Calculated properties

Q: What does MACE-MPA-0 (machine-learned potential) give for Ge₄Ni₄Pt₃ (P3m1)?
A: The enthalpy of formation is -0.30 eV/atom.

Q: What does r2SCAN give for STi₃ (P6₃22)?
A: The enthalpy of formation is -0.70 eV/atom.

Task: estimate the PET-MAD-S 1.6 (machine-learned potential) result for CaLa₃Pt₂Si₂ (P1).
Answer: enthalpy of formation -1.00 eV/atom

Q: What does HSE06 give for BiCs₂I₆In (R3)?
A: The enthalpy of formation is -1.10 eV/atom.

Task: estimate the HSE06 result for VMo5Sn2 (P-4m2) (remark: doubtful: it includes the strain energy of another functional's geometry).
Answer: enthalpy of formation -0.01 eV/atom

Task: estimate the r2SCAN+SOC result for Ca₃PdPt₂Sr (R-3m) (R-3m ordering, 25% unlike pairs) (remark: doubtful: it includes the strain energy of another functional's geometry).
Answer: enthalpy of formation -0.75 eV/atom

Task: estimate the vdW-DF result for Si₂WZr₂ (P4/mbm).
Answer: enthalpy of formation -0.63 eV/atom

Task: estimate the LDA result for B2 CuTi (remark: doubtful: it includes the strain energy of another functional's geometry).
Answer: enthalpy of formation -0.04 eV/atom
Experiment gives CuTi (P4/nmm) a formation enthalpy of -22.25 kJ/mol (calorimetry).

Task: estimate the r2SCAN result for AgAsIn₂S₂ (I-4m2).
Answer: enthalpy of formation -0.49 eV/atom

Q: What does PET-MAD-S 1.6 (machine-learned potential) give for In₄S₃Te (C2/m) (Cm ordering, 0% unlike pairs)?
A: The enthalpy of formation is -0.61 eV/atom.

Task: estimate the MACE-MPA-0 (machine-learned potential) result for Ag₂BiGaS₄ (I-42m).
Answer: enthalpy of formation -0.34 eV/atom

Q: What does rSCAN give for AgFePt₆ (P4/mmm) (remark: doubtful: it includes the strain energy of another functional's geometry)?
A: The enthalpy of formation is -0.15 eV/atom.

Task: estimate the rev-vdW-DF2 result for Sb3InTe6 (R-3m) (R-3m order with 17% unlike pairs).
Answer: enthalpy of formation -0.16 eV/atom

Q: What does optB88-vdW give for PbAu2SiSe4 (I222) (remark: doubtful: it relaxed to a cell whose proportions differ from the given one's by over 8%)?
A: The enthalpy of formation is -0.27 eV/atom.

Q: What does HSE06 give for Tl4SeS (R-3m) (remark: doubtful: it includes the strain energy of another functional's geometry)?
A: The enthalpy of formation is -0.36 eV/atom.

Task: estimate the MACE-MPA-0 (machine-learned potential) result for AuCuNi₂Sn₄ (P-3m1).
Answer: enthalpy of formation -0.19 eV/atom